DFT results

Ni6GaAl5 in Cmmm
functional: SevenNet-0 (machine-learned potential)
lowest zone-centre optic mode frequency (negative when imaginary): 56.48 cm^-1

C4H12F4O2Se2Sn2 in P-1, at 8 GPa
functional: rVV10
lowest zone-centre optic mode frequency (negative when imaginary): 74.76 cm^-1

C6H6N2O5 in P2_1/c
functional: r2SCAN+D3(BJ)
theoretical E_g: 2.74 eV

CrAuPd6 intermetallic in P4/mmm
functional: DFT-HSE06
remark: not the ground state
formation energy per atom: -0.16 eV atom⁻¹

zirconium selenide ZrSe3, freestanding sheet, +2.4% biaxial strain in its plane
functional: DFT (LDA)
valence band maximum below the vacuum level: 5.57 eV

V5Ge3 in P63/mcm
functional: DFT-r2SCAN
remark: doubtful
density of states within about 0.4 eV of the Fermi energy: 0.693 states/eV per atom
spin polarization P close to the Fermi level: 13.70 %
largest local magnetic moment (spin contribution): 1.117 Bohr magnetons

TiReSe4 in P2/m
functional: r2SCAN+rVV10
density of states within about 0.2 eV of the Fermi energy: 0.473 states/eV per atom

Fe3Mn intermetallic in P2/m
functional: PET-OMat-S (machine-learned potential)
lowest zone-centre optic mode frequency (negative when imaginary): 158.5 cm^-1

Ru7Ni3 intermetallic in C2/m
functional: DFT-PBEsol
theoretical density: 11.69 g cm⁻³
mean nearest-neighbour distance: 2.572 angstrom
unit-cell parameter a: 13.32 angstrom
b: 3.688 angstrom
length of lattice vector c: 5.211 angstrom
angle β between the conventional lattice vectors a and c: 101.2 degrees

Lu4Se3Si in I4/mmm, on the lattice of Y4SiSe3
functional: DFT-HSE06
density of states within about 0.2 eV of the Fermi energy: 0.277 states/eV per atom

CrPt4 intermetallic in P-1, -1.2% biaxial strain in the (100) plane
functional: DFT-PBEsol
distance from platinum to the furthest atom in its first coordination sphere: 2.810 angstrom
(100) out-of-plane strain: 1.254 %

InO3Sb in Pnma
functional: SevenNet-l3i5 (machine-learned potential)
mean atomic volume: 13.9 Å³/atom

Ca3GeNi7Si in R-3m, R-3m order with 100% unlike pairs
functional: DFT (LDA)
remark: doubtful: it includes the strain energy of another functional's geometry
ΔE vs. R3m order: 0.109 meV/atom

AgCu8 in P-31m, +0.5% uniaxial strain along [1-100]
functional: TM
theoretical E_g: 0.00 eV

V7Ni intermetallic in I4/mmm
functional: BEEF-vdW
mean atomic volume: 13.1 Å³/atom

H2HfS2 in C2/m
functional: DFT-r2SCAN
remark: doubtful
m_e*: 0.61 mₑ

P2Pb3Se6 in P-3, +2% uniaxial strain along [1-100]
functional: DFT-r2SCAN
m_e*: 0.40 mₑ

HgBiAsSe in R3m
functional: r2SCAN+D3(BJ)
remark: doubtful: it includes the strain energy of another functional's geometry
formation energy per atom: -0.01 eV atom⁻¹

TiAg2Al intermetallic in P4/mmm
functional: HISS
K_0: 98 GPa

ordered W0.5Mo0.5 in Cmm2, +3% biaxial strain in the (001) plane
functional: DFT-r2SCAN
density of states within about 0.2 eV of the Fermi energy: 0.500 states/eV per atom
E_strain: 39.99 meV/atom
average in-plane stress (tensile positive): 13.20 GPa

AlB2-type B2Nb in P6/mmm, +2.4% biaxial strain in the (10-10) plane
functional: DFT-PBEsol
theoretical E_g: 0.00 eV
lab value: unstrained B2Nb (P6/mmm): band gap = 0 eV (a metal, no gap)

WRh7 in Fm-3m
functional: PET-OMat-S (machine-learned potential)
shear modulus (VRH average): 139.7 GPa
E_Hill: 355.0 GPa
elastic stiffness coefficient c11: 390.1 GPa
elastic stiffness coefficient c12: 191.7 GPa
elastic stiffness coefficient c44: 175.7 GPa
ν (Hill average): 0.271

Al4AsGa2Sb5 in Cm
functional: DFT-r2SCAN
mean atomic volume: 28.2 Å³/atom

C2O4Pb in C2/c, +1.6% biaxial strain in the (010) plane
functional: r2SCAN+rVV10
unit-cell parameter a: 10.63 angstrom
b: 5.216 angstrom
length of lattice vector c: 7.828 angstrom
theoretical density: 5.369 g cm⁻³
mean nearest-neighbour distance: 1.427 angstrom
shortest O–neighbor distance in the first coordination shell: 1.254 angstrom

AuClS2 in C222_1, +1% uniaxial strain along [100], other dimensions held
functional: HSE06+D3
mean nearest-neighbour distance: 2.159 angstrom
shortest Au–neighbor distance in the first coordination shell: 2.340 angstrom
distance from gold to the furthest atom in its first coordination sphere: 2.475 angstrom

B2 CuZr, +3% uniaxial strain along [111]
functional: MEAM (force field)
E_strain: 7.449 meV/atom
uniaxial stress (+ tensile, − compressive): 4.436 GPa

Co3Pt2PdNi2 in Pmmm, +2.4% uniaxial strain along [001]
functional: DFT-PBEsol
density of states within about 0.2 eV of the Fermi energy: 1.203 states/eV per atom
spin polarization P close to the Fermi level: -66.70 %
largest local magnetic moment (spin contribution): 1.844 Bohr magnetons
E_strain: 4.441 meV/atom
uniaxial stress (+ tensile, − compressive): 4.866 GPa

Cu2HgZrS2Te2 in C2
functional: DFT-PBEsol
mean atomic volume: 24.6 Å³/atom

ordered YGa2Al0.5In0.5N4 in Amm2
functional: WC
theoretical E_g: 1.23 eV

AsLu4Te3 in Cmmm, at 1.5 GPa
functional: DFT-PBEsol
density of states within about 0.2 eV of the Fermi energy: 0.383 states/eV per atom

ordered ZrSi1.25Ge0.75 in Cm
functional: DFT-PBEsol
formation energy per atom: -0.72 eV atom⁻¹

AsCNb3 in Cmcm, on the lattice of V3CAs
functional: DFT-PBEsol
density of states within about 0.2 eV of the Fermi energy: 0.429 states/eV per atom
shear modulus (VRH average): 151.0 GPa
E_Hill: 412.1 GPa
ν (Hill average): 0.364
speed of sound (longitudinal, polycrystalline): 8.266 km/s
polycrystalline transverse sound velocity: 3.819 km/s